First-principles data

- hexagonal graphite (C), neutral V$_\text{C}$ center (site 2 of 2), biaxially strained by +3% in the (0001) plane, cell of 48 atoms: HSE06 hybrid DFT (remark: doubtful: the moment doesn't fit the electron count, so bands are partly filled on this k-mesh) calculated ε(lowest unoccupied) − ε(highest occupied) 0.000 eV, net magnetic moment of the simulation cell (spin only) 2.5 μ_B, largest local magnetic moment (spin contribution) 0.285 μ_B
- Sn2Si3Ge5 (space group R3m): rev-vdW-DF2 (remark: doubtful: it includes the strain energy of another functional's geometry) E$_f$ 0.10 eV per atom
- Zn$_3$Sn (space group Pmmn, orthorhombic): DFT (PBE) electronic DOS in a window of about ±0.4 eV centered on the Fermi energy 0.358 states/eV per atom
- CoP$_2$ (space group P2$_1$/c, monoclinic), (010) slab, 11.1 Å thick film: r2SCAN meta-GGA E$_{surf}$ 1.78 J/m²
- HfNbCN (space group P3m1, trigonal): MACE-MPA-0 (machine-learned potential) E$_f$ -1.09 eV per atom
- Ta$_3$Nb$_3$C$_2$N$_4$ (space group Pm, monoclinic): SCAN electronic DOS in a window of about ±0.4 eV centered on the Fermi energy 0.225 states/eV per atom
- Zn$_2$SeTe (space group P-4m2, tetragonal), Bi$_\text{Te}$ center, 1 out of 8: DFT (PBEsol) unit-cell edge length a 4.143 Å, unit cell dimension c 5.878 Å, mean dopant–neighbour distance over the 4 closest atoms 2.623 Å, relative change in volume per atom 0.407 %
- InAl$_2$GaAs$_3$Sb (space group Cm, monoclinic): r2SCAN meta-GGA m$_h$* (harmonic average over directions) 0.167 m0, maximum zone-centre phonon frequency ω$_{max}$ of the modelled cell 351.0 cm^-1, enthalpy of mixing ΔH$_{mix}$ from the Cm end members InGa$_3$As$_3$Sb and InAl$_3$As$_3$Sb 5.060 meV atom⁻¹
- In2SeS (space group R3m): DFT-LDA calculated largest energy gap near the Fermi level 0.368 eV, calculated ε(lowest unoccupied) − ε(highest occupied) 0.368 eV
- Hf$_2$Zr$_2$S$_5$Se$_3$ (space group Cm, monoclinic): PET-OMAD-S+D3(BJ) (machine-learned potential) Hill-averaged shear modulus G$_H$ 32.47 GPa, Hill Young's modulus E$_H$ 78.80 GPa, Poisson's ratio (Voigt–Reuss–Hill average) 0.213
- ZnGeN2 (space group P3m1): DFT (PBEsol) mean atomic volume 11.5 Å³ per atom [measured: ZnGeN2 (Pna21): volume 11.40 Å³/atom (diffraction)]
- NiCdAl$_4$ (space group C2/m, monoclinic): DFT (PBEsol) unit-cell edge length a 7.155 Å, unit-cell edge length b 4.139 Å, unit cell dimension c 7.463 Å, mass per unit volume 4.422 g/cm^3, mean NN distance 2.433 Å, average distance d$_{avg}$ from Ni to the 8 nearest atoms 2.442 Å
- Mg$_2$Zn$_4$S$_3$Te$_3$ (space group Cm, monoclinic), (010) slab, 18.5 Å thick film: r2SCAN meta-GGA calculated band-gap energy 1.87 eV
- LuNi2B2C (space group I4/mmm), (100) surface, 6.9 Å film: r2SCAN meta-GGA E$_{surf}$ 2.49 J/m²
- Ce$_2$NAs (space group R-3m, rhombohedral), (11-20) slab, 7.5 Å thick film: DFT (PBEsol) (remark: doubtful) electronic DOS in a window of about ±0.2 eV centered on the Fermi energy 2.970 states/eV per atom
- Pt$_3$NiSiGe$_3$ (space group Pm, monoclinic), Pd$_\text{Pt}$ center (next to 4 Ge, 4 Pt and 2 Si), 8.33% Pd doping: DFT (PBEsol) unit-cell edge length a 5.562 Å, unit-cell edge length b 3.602 Å, unit cell dimension c 6.040 Å, mean dopant–neighbour distance over the 10 closest atoms 2.703 Å, relative change in volume per atom -0.051 %
- Cd$_5$Zn$_5$S$_2$Te$_8$ (space group P1, triclinic): DFT-LDA calculated largest energy gap near the Fermi level 0.213 eV, calculated ε(lowest unoccupied) − ε(highest occupied) 0.213 eV
- MoSeTe (space group P2$_1$/m, monoclinic), two-dimensional crystal, 2 monolayers: DFT-LDA electronic DOS in a window of about ±0.2 eV centered on the Fermi energy 0.332 states/eV per atom
- In$_3$Al$_3$P$_2$Sb$_4$ (space group P3m1, trigonal), neutral V$_\text{P}$ center (next to 4 Al), supercell size: 36 atoms, reference: pure elements: DFT (PBE) (remark: doubtful) formation energy 2.77 eV
- AgCrS$_2$ (space group R3m, rhombohedral), (11-20) slab, 3.5 Å thick film: DFT (PBEsol) mean NN distance 2.297 Å, slab thickness between the outermost nuclei 2.242 Å, shortest interatomic distance d$_{min}$ 2.234 Å
- 3R-CaSi2 (space group R-3m), neutral Ca vacancy, under -1.2% of biaxial strain in the (0001) plane, 48-atom cell: DFT (PBEsol) electronic DOS in a window of about ±0.4 eV centered on the Fermi energy 0.190 states/eV per atom
- InGa$_3$TeSe$_3$ (space group P3m1, trigonal), -0.75% biaxial strain in the (0001) plane, indexed on the ordered cell: PBE+D3(BJ) calculated largest energy gap near the Fermi level 0.500 eV, calculated ε(lowest unoccupied) − ε(highest occupied) 0.500 eV
- K$_3$BiO$_3$ (space group P2$_1$3, cubic): mBJ calculated largest energy gap near the Fermi level 4.642 eV, calculated ε(lowest unoccupied) − ε(highest occupied) 4.642 eV
- Sb$_2$S$_3$ (space group R-3m, rhombohedral), two-dimensional crystal, thickness 1 layer: r2SCAN+D3(BJ) conduction band minimum below the vacuum level 4.99 eV